First-principles data

- In6Al2N7Sb (space group Cm, #8): PET-OMat-S (machine-learned potential) volume 16.4 Å³ per atom
- VMo3Ge4Si4 (space group Imm2, #44): SevenNet-0 (machine-learned potential) VRH shear modulus G 56.19 GPa, E_Hill 152.6 GPa, Poisson's ratio (Voigt–Reuss–Hill average) 0.358, longitudinal sound velocity vl (polycrystalline) 5.942 km s⁻¹, shear sound speed (polycrystalline) 2.798 km s⁻¹, θD from the mean sound velocity 386.2 K
- BiMn2SbO6 (space group R3, #146), ferromagnetic (0001) sheets with alternating magnetization: GGA-PBE total magnetic moment per atom 0.20 μB per atom
- Hf2ZrS6 (space group C2/m, #12): PET-OMat-S+D3(BJ) (machine-learned potential) volume 21.6 Å³ per atom
- In4Ga3N6As (space group R3m, #160): PET-OMat-S (machine-learned potential) lowest zone-centre optic mode frequency (negative when imaginary) 18.43 1/cm
- Sn5SSe2Te2 (space group Cm, #8): GGA-PBE (remark: doubtful: it includes the strain energy of another functional's geometry) formation enthalpy -0.33 eV atom⁻¹
- La4O3S3 (space group P2/m, #10): GGA-PBEsol volume 21.1 Å³ per atom
- MoFeB8 (space group C2/m): GGA-PBE density of states within about 0.2 eV of the Fermi energy 0.102 states/eV per atom
- clinopyroxene CaCoSi2O6, +2% uniaxial deformation along [010]: GGA-PBEsol (remark: doubtful) longest Ca bond length in the first coordination shell 2.671 angstrom
- InBBi2 (space group R3m, #160): r²SCAN (remark: doubtful) density of states within about 0.2 eV of the Fermi energy 0.491 states/eV per atom
- gamma''-FeN: r²SCAN (remark: without LO-TO splitting) highest-frequency Γ mode without LO–TO splitting 646 1/cm
- Ba3HfTi2O9 (space group P4/mmm), at 9 GPa: GGA-PBEsol electron band mass 0.59 mₑ
- Ge2SiN4 (space group P21/m, #11), +3% uniaxial deformation along [001]: GGA-PBE (remark: doubtful) directionally averaged hole effective mass (harmonic mean) 1.619 mₑ, strain energy per atom 7.780 meV atom⁻¹
- ordered WSe1.25Te0.75 (space group Cm, #8): SevenNet-0+D3(BJ) (machine-learned potential) formation enthalpy -0.45 eV atom⁻¹
- ThNiSn (space group F-43m, #216): AM05 B0 108 GPa
- CoNiCu (space group Imm2, #44), (100) plane strained biaxially by +3%: WC total magnetic moment per atom 0.76 μB per atom
- wurtzite AlSb, -0.75% uniaxial deformation along [0001]: r²SCAN lowest zone-centre optic mode frequency (negative when imaginary) 49.31 1/cm
- hexagonal TaB2, P = 6 GPa: SCAN volume 8.9 Å³ per atom; vs experimental value: TaB2 (P6/mmm) at ambient pressure: volume 8.93 Å³/atom (diffraction)
- ZrBr2, sheet: HSE ionization potential (IP) 4.76 eV
- cubic antiperovskite Ca3NP: MACE-MPA-0 (machine-learned potential) B0 69 GPa
- Au2GeS3 (space group Fdd2, #43): GGA-PBEsol electron band mass 0.37 mₑ
- Pt3Cd3In2 (space group Pmm2), -1.5% uniaxial strain along [010]: GGA-PBE longest Cd bond length in the first coordination shell 3.171 angstrom, ⟨ε⊥⟩ 0.584 %
- AgAl3 (space group C2/m), +1.6% biaxial strain in the (001) plane, other dimensions held: EAM (force field) strain energy per atom 5.270 meV atom⁻¹, ⟨σ∥⟩ (tension positive) 2.939 GPa
- ordered Bi2Se0.5Te2.5, sheet, uniaxial strain of +2.4% in the sheet plane, transverse to the shortest primitive vector: GGA-PBEsol in-plane transverse strain -0.540 %
- Na2PtO6 (space group R-3): LAK volume 11.4 Å³ per atom
- MgCd3Zn3Se7 (space group R3m, #160), (0001) plane strained biaxially by +1.5%: GGA-PBEsol calculated electronic band gap 0.78 eV
- K2LaLuTe4 (space group C2/m, #12): GGA-PBEsol formation enthalpy -1.38 eV atom⁻¹
- NbWTi2O8 (space group Pm, #6): r²SCAN density of states within about 0.4 eV of the Fermi energy 0.412 states/eV per atom
- Sr2Mn2O5 (space group P4/mmm, #123), ferromagnetic (100) sheets with alternating magnetization: GGA-PBEsol D_calc 5.630 g/cc, average nearest-neighbor distance 2.041 angstrom
- ZnSnAs2 (space group P3m1, #156): PET-OMat-S (machine-learned potential) (remark: without LO-TO splitting) highest-frequency Γ mode without LO–TO splitting 225 1/cm
- Cr2NiO3 (space group P-3m1, #164): HSEsol total magnetic moment per atom 0.00 μB per atom
- Fe2PtPd3Ni6 (space group Pmm2, #25): LDA total magnetic moment per atom 0.92 μB per atom